Simulation summary

Al3GaO6 (R3) was studied in HSE06@PBE, where its calculated smallest direct gap equals 6.408 eV. In the lab, Al3GaO6 (alloy, R-3c) shows a band gap of 7.88 eV (film, XPS energy-loss onset).
ZnSiO3 (C2/m) (pressurized to 6 GPa) was studied in HSE06@PBE, where its calculated smallest direct gap equals 4.636 eV.